Computed values

| crystal | symmetry | experimental value | functional | average volume per atom [Å3/atom] |
|---|---|---|---|---|
| YTe2 | P4/nmm, #129 | - | r²SCAN | 29 |
| TcNaF6 | R-3, #148 | - | r²SCAN | 15 |
| CsTl2F3 | I4/mmm | - | r²SCAN+rVV10 | 23 |
| AlF3 | P-62c, #190 | AlF3 (R-3c): volume 10.92 Å³/atom (diffraction) | r²SCAN | 12 |